Calculated properties

When Ru2MnGe in Fm-3m is calculated with OFR2, the spin moment of Mn is 3.03 μB. In experiments on it, the ordered moment is 3.8 μB (for Mn, neutron diffraction).